Simulation summary

formula & symmetry & system & functional & remark & result & measured \\
\hline
CoAgCu2 & C2/m & +2% biaxial strain in the (001) plane & LDA & - & magnetic moment 0.38 μB per atom & - \\
Ru2Co3Cu5 & P-6m2 & - & PBEsol & - & magnetic moment 0.36 μB per atom & - \\
InSb & Pmmn & +0.5% biaxial strain in the (100) plane & MACE-MPA-0 (machine-learned potential) & - & volume 28.4 Å³ per atom & unstrained InSb (F-43m): volume 33.85 Å³/atom (diffraction) \\
bixbyite Al2O3 & - & - & PBEsol & doubtful & hole mass (harmonic mean over directions) 3.632 m_e & - \\
Mg2Zn4S5Se & P3m1 & - & HSE06@PBE & - & theoretical smallest direct gap 2.756 eV & - \\
LiCNS & P6_3mc & - & r2SCAN & - & theoretical smallest direct gap 4.865 eV & - \\
ordered Mo0.5W0.5 & Cmmm & - & PBE & - & density of states within about 0.2 eV of the Fermi level 0.541 states/eV per atom; mean Fermi velocity 7.523 10⁵ m/s & - \\
ordered InSb0.5As0.5 & P-4m2 & +1.5% [001] uniaxial strain & PBE & - & volume 33.1 Å³ per atom & - \\
ReO3-type WO3 & - & - & PBE & - & lowest optical phonon at the zone centre (negative if imaginary) -286.3 cm⁻¹ & - \\
TaWCo & P3m1 & lattice parameters set to TaWMo values & PBE & - & magnetic moment 0.33 μB per atom & - \\
InBNBi & Cm & - & rev-vdW-DF2 & doubtful: it includes the strain energy of another functional's geometry & formation energy 0.37 eV per atom & - \\
Mg2HgSe2S & Cmc2_1 & - & PBEsol & - & electron effective mass 0.17 electron masses & - \\
ordered Ge0.5Si2.5C & R3m & biaxial ε∥ = -1%, (0001) plane & LDA & - & theoretical band gap 0.00 eV & - \\
In2GaYN4 & Pm & -1% [001] uniaxial strain & HSE06@PBE & - & theoretical smallest direct gap 1.684 eV & - \\
ordered Ta0.5Nb0.5S1.5Se0.5 & P3m1 & - & rev-vdW-DF2 & - & density of states within about 0.2 eV of the Fermi level 0.865 states/eV per atom & - \\
cuprite (Cu2O) & - & -0.75% [001] uniaxial strain & rigid-ion Morse (force field) & - & volume 13.0 Å³ per atom & unstrained Cu2O (Pn-3m): volume 12.96 Å³/atom (diffraction) \\
B1 NaBr & - & biaxially strained by +2.4% in the (001) plane, cell otherwise fixed & PBE+D3(BJ) & - & theoretical smallest direct gap 4.109 eV & unstrained NaBr (NaCl structure, Fm-3m): band gap 7.5 eV (approximate value) \\
GeBrI & P3m1 & lattice parameters set to SnBrI values & PBE0@PBE & - & theoretical smallest direct gap 3.748 eV & - \\
MgCoO2 & P3m1 & - & PET-OMat-S (machine-learned potential) & not the ground state & elastic constant C44 37.04 GPa & - \\
SbFeO2F2 & C2/c & at 4 gigapascals & HSE03 & - & theoretical smallest direct gap 2.119 eV; largest spin moment on one atom 4.268 μB & - \\
W5S6Se4 & Cm & -0.8% biaxial strain in the (001) plane & LDA & - & hole mass (harmonic mean over directions) 0.749 m_e & - \\
MgV2C4O12 & C2 & - & r2SCAN & - & largest spin moment on one atom 1.870 μB & - \\
Al2Ge4O11 & P-1 & - & HSE06@PBE & - & theoretical band gap 4.20 eV & - \\
bcc W & - & - & PBE & - & density of states within about 0.2 eV of the Fermi level 0.449 states/eV per atom; mean Fermi velocity 7.994 10⁵ m/s; shear modulus (Hill average) 148.3 GPa; Young's modulus (Hill average) 383.2 GPa; elastic constant C11 513.0 GPa; elastic constant C12 202.7 GPa & shear modulus 150 GPa, Young's modulus 407 GPa (wire), C11 501 GPa (bcc), C12 205.8 GPa (single crystal, 293 K, ultrasonic) \\